According to HSE06, the (1 0 1) face of Ca₂MgCu₄ (I4/mcm, tetragonal) (6.0 Å film) has a work function φ of 3.38 eV.

At the r2SCAN+D3(BJ) level, a substitutional Ta impurity at the Nb site in 2H-NbSe₂ (P6₃/mmc, hexagonal) (1 in 8) (remark: doubtful: the cell isn't fully relaxed) shows a density of states within about 0.4 eV of the Fermi energy of 0.668 states/eV per atom.

According to r2SCAN+D3(BJ)-ATM, Na₃VBr₆ (C2, monoclinic) has a maximum local spin moment of 1.922 μB.

At the PBEsol level, Pt₃SeTe₅ (P31m, trigonal) shows an E_form of -0.41 eV atom⁻¹.

At the HISS level, the neutral Pd vacancy (14-fold site) in Sc₂Pd₃Sn₂ (R3m, rhombohedral) (28-atom cell) shows a density of states within about 0.4 eV of the Fermi energy of 0.437 states/eV per atom.

At the PBEsol level, a (100) film of Pd4Au4Ag (about 8 Å thick (on the ordered crystal's own axes), with Cu for the outermost Au) shows a density of states within about 0.2 eV of the Fermi energy of 0.881 states/eV per atom.

At the HSE06 level, the (1 1 0) face of RuCoCuAl (F4̄3m, cubic) (4.1 Å film) shows a density of states within about 0.2 eV of the Fermi energy of 0.367 states/eV per atom, a spin polarization P close to the Fermi level of -29.35 % and a maximum local spin moment of 2.089 μB.

According to HSE06, tetragonal KN₃ has a C44 of 8.94 GPa, a ν_VRH of 0.253, a v_L (polycrystal) of 4.340 km/s, a polycrystalline shear wave velocity of 2.497 km/s and a θ_D from elastic constants of 321.2 K. As measured, it has a C44 of 8.8 GPa (ultrasonic).

According to PBEsol, Fe₃B₂ (Immm, orthorhombic) has a net spin moment of 1.01 Bohr magnetons per atom.

At the HSE06 level, CaIrFeGe₂ (I4̄m2, tetragonal) shows a density of states within about 0.4 eV of the Fermi energy of 0.309 states/eV per atom, a spin polarization P close to the Fermi level of 18.16 % and a maximum local spin moment of 3.202 μB.

According to HSE12s, the (1 0 0) face of BeHgS₂ (Pna2₁, orthorhombic) (12.8 Å film) has a calculated bandgap of 2.79 eV.

At the HSE06 level, the (1 1 0) face of CrCo₅Ga₄ (P4/mmm, tetragonal) (8.0 Å film) shows a net spin moment of 0.99 Bohr magnetons per atom.

At the PBEsol level, a (11-20) film of SrLaZn₂Si₂ (about 8 Å thick (on the ordered crystal's own axes), with Ce for the outermost La) shows a work function φ of 3.50 eV.

At the LDA level, Bi substituting for As in wurtzite GaAs (P63mc) (1 in 24) (remark: doubtful: it includes the strain energy of another functional's geometry) shows a substitution energy E_sub of 1.18 eV.

At the HSE06 level, a substitutional Pt impurity at the Cu site in AgCuHgGeS₄ (I4̄, tetragonal) (1 in 4) (remark: doubtful) shows a substitution energy E_sub of 1.96 eV.

At the PBEsol+SOC level, the (1 0 0) face of U₂Ni₂In (P4/mbm, tetragonal) (11.2 Å film) (remark: doubtful) shows a net spin moment of 0.36 Bohr magnetons per atom.

According to HSE06, O substituting for N (6-fold site) in Ca3Ta3WN8 (R-3m) (1 in 16) has a density of states within about 0.4 eV of the Fermi energy of 0.312 states/eV per atom.

According to PBEsol, the (1 0 0) face of Sn₂Ge₃SeTe₄ (Imm2, orthorhombic) (8.4 Å film) has a calculated bandgap of 0.26 eV.

According to HSE06, a substitutional Zr impurity at the Ti site (next to 12 Mn and 4 Ti) in Ti₃Mn₈Ga (P3m1, trigonal) (1 in 9) (remark: doubtful: the cells may differ in a second way, such as a distortion that only some of them made, so their differences needn't come from the stated change) has a density of states within about 0.4 eV of the Fermi energy of 0.563 states/eV per atom.

According to PBEsol, Hf₄AlP (P4/mcc, tetragonal) has a density of states within about 0.4 eV of the Fermi energy of 0.615 states/eV per atom.

At the PBEsol level, the (1 0 0) face of TaNi₄Ga (C2/m, monoclinic) (8.5 Å film) shows a density of states within about 0.2 eV of the Fermi energy of 0.658 states/eV per atom.

At the HSE06 level, the (1 1 0) face of Mg₂ZnN₂ (I4/mmm, tetragonal) (8.8 Å film) shows a specific surface energy of 0.62 J m⁻².

At the SOGGA11 level, a substitutional Zn impurity at the Au site (site 1 of 3) in Mg₄YAu₅ (P4/mmm, tetragonal) (1 in 20) shows a substitution energy E_sub of 0.82 eV.

According to r²SCAN, the (0 1 0) face of LiMgInO₃ (Imm2, orthorhombic) (4.3 Å film) has an EA of 2.97 eV.

At the rVV10 level, the neutral La vacancy in LaHCl₂ (R3m, rhombohedral) (28-atom cell, from the pure elements) shows a formation energy of 8.43 eV.

According to HISS, the (1 0 0) face of BaAg₂BSe₄ (I4̄2m, tetragonal) (10.2 Å film) has a calculated bandgap of 0.00 eV.

At the r²SCAN level, Li₂Ta₃N₅ (C2/m, monoclinic) shows a length of lattice vector a of 9.817 Å, a cell length b of 4.196 Å, a c of 9.632 Å and a conventional unit cell angle β of 91.06 deg.

At the r²SCAN level, Au substituting for Pd in Pd2NiZn (Fm-3m) (1 in 16) (remark: doubtful: the cells may be in different spin or electronic states, so their differences needn't come from the stated change) shows a substitution energy E_sub of 0.26 eV.

At the HSE06 level, a substitutional Cd impurity at the Mg site (site 2 of 2) in β-MgMoO₄ (1 in 8) shows a calculated largest energy gap near the Fermi level of 5.350 eV and a calculated HOMO-LUMO energy gap ΔE_HL of 5.350 eV. Experimentally, MgMoO4 (C2/m) has an optical gap of 4.97 eV (the energy at which the edge's Urbach tails converge, from 100 to 500 K, by optical absorption, on a single crystal).

According to HISS, In2Ga2S3Se3 (C2) has a calculated largest energy gap near the Fermi level of 0.915 eV and a calculated HOMO-LUMO energy gap ΔE_HL of 0.915 eV.

At the HLE17 level, a substitutional La impurity at the U site (12-fold site) in U₂Cu₂As₃O (P4/nmm, tetragonal) (25% La) shows a density of states within about 0.4 eV of the Fermi energy of 0.489 states/eV per atom, a spin polarization P close to the Fermi level of 51.89 %, a total spin moment m_s of the cell of 7.092 μB and a maximum local spin moment of 2.706 μB.

At the r²SCAN level, Li₄Tl₂ICl₅ (I4̄2m, tetragonal) shows a VRH shear modulus G of 8.85 GPa, a Young's modulus E in the Hill approximation of 23.53 GPa, a ΔE_mix vs. P4̄m2 Li₂TlI₃ and P4̄m2 Li₂TlCl₃ of 28.89 meV per atom, a ν_VRH of 0.329, a v_L (polycrystal) of 2.914 km/s and a polycrystalline shear wave velocity of 1.471 km/s.